Simulation summary

| Crystal | Space group | measured | Method | Result |
|---|---|---|---|---|
| NaLa2IrO6 | P21/c | - | r2SCAN+rVV10 | calculated band gap 0.42 eV |
| wolframite-type MgO4W | P2/c | formation enthalpy = -1517 kJ/mol (298 K, Kubaschewski's thermochemical tables) | r2SCAN+U | energy of formation -2.60 eV per atom |
| YCo4Al intermetallic | P6222 | - | r²SCAN | energy of formation -0.21 eV per atom |
| NbIBr3 | Immm | - | HSE | calculated least direct gap 1.81 eV |